Computed values

* AgCuHgSnTe4 [I-4]: r2SCAN+rVV10 elastic shear modulus 16 GPa, Young's modulus 43 GPa
* eta-AuSn4 [Ccce]: r2SCAN elastic shear modulus 16 GPa, Young's modulus 45 GPa; vs experimental value: AuSn4 (phase not stated): Young's modulus = 71.1 GPa (polycrystal, resonance)
* HfTiN [Imma]: r2SCAN elastic shear modulus 113 GPa, Young's modulus 284 GPa
* Ca4RhZn3 [Pmm2]: r2SCAN elastic shear modulus 18 GPa, Young's modulus 48 GPa
* beta-zirconium monosilicide [Cmcm]: r2SCAN elastic shear modulus 99 GPa, Young's modulus 243 GPa
* NdGaSi [I41md]: r2SCAN+rVV10 elastic shear modulus 64 GPa, Young's modulus 155 GPa
* Ba4Fe4O11 [P1]: r2SCAN elastic shear modulus 50 GPa, Young's modulus 128 GPa
* TiPd2Be [P4/mmm]: r2SCAN elastic shear modulus 84 GPa, Young's modulus 217 GPa
* Er2Co2Sn [Cmmm]: r2SCAN elastic shear modulus 44 GPa, Young's modulus 113 GPa
* Ag3GeP7 [P21/m]: r2SCAN elastic shear modulus 37 GPa, Young's modulus 96 GPa
* Ta2WSn [P42/mmc]: r2SCAN elastic shear modulus 97 GPa, Young's modulus 254 GPa
* Sc5Si6 [Cmmm]: r2SCAN elastic shear modulus 70 GPa, Young's modulus 172 GPa
* CaTi2SnO6 [Pmc21]: r2SCAN elastic shear modulus 45 GPa, Young's modulus 119 GPa
* InHf3N2 [P63/mmc]: r2SCAN+rVV10 elastic shear modulus 120 GPa, Young's modulus 298 GPa
* SrNi4Cu8 [I4/mmm]: r2SCAN elastic shear modulus 52 GPa, Young's modulus 137 GPa
* MgSb2O4 [P42/mbc]: r2SCAN elastic shear modulus 24 GPa, Young's modulus 64 GPa
* Bi8Te3 [R-3m]: r2SCAN+D4 elastic shear modulus 18 GPa, Young's modulus 45 GPa
* Y2Al3Si4 [Cmce]: r2SCAN elastic shear modulus 51 GPa, Young's modulus 129 GPa
* HfCuGe [Pnma]: PBEsol elastic shear modulus 78 GPa, Young's modulus 201 GPa
* BiInTe [P-3m1]: r2SCAN+rVV10 elastic shear modulus 13 GPa, Young's modulus 33 GPa
* Sc3Zr2Sb3 [P63/mcm]: r2SCAN elastic shear modulus 50 GPa, Young's modulus 128 GPa
* Ni3AuSi6 [R-3m]: r2SCAN elastic shear modulus 68 GPa, Young's modulus 179 GPa
* Zr2Fe2Co15 [R-3m]: r2SCAN elastic shear modulus 77 GPa, Young's modulus 203 GPa
* TaPd7 [C2/m]: r2SCAN elastic shear modulus 72 GPa, Young's modulus 194 GPa
* zirconium(I) chloride [R-3m]: r2SCAN+D4 elastic shear modulus 15 GPa, Young's modulus 40 GPa
* GdZnSn2 [P4/nmm]: r2SCAN elastic shear modulus 38 GPa, Young's modulus 95 GPa
* NdTaO4 [C2/c]: r2SCAN elastic shear modulus 69 GPa, Young's modulus 180 GPa
* Ag2BeSiTe4 [I-42m]: r2SCAN+rVV10 elastic shear modulus 18 GPa, Young's modulus 48 GPa
* B2 zirconium cobalt [Pm-3m]: r2SCAN elastic shear modulus 68 GPa, Young's modulus 173 GPa; vs experimental value: shear modulus = 49.2 GPa (polycrystal, 296 K, ultrasonic), Young's modulus = 132 GPa (polycrystal, 296 K, ultrasonic)
* ZrSb2 [I4/mcm]: r2SCAN elastic shear modulus 49 GPa, Young's modulus 124 GPa
* AgHgS [C2/m]: r2SCAN elastic shear modulus 6 GPa, Young's modulus 17 GPa
* CuZn8Ta15N32 [C2]: r2SCAN elastic shear modulus 89 GPa, Young's modulus 231 GPa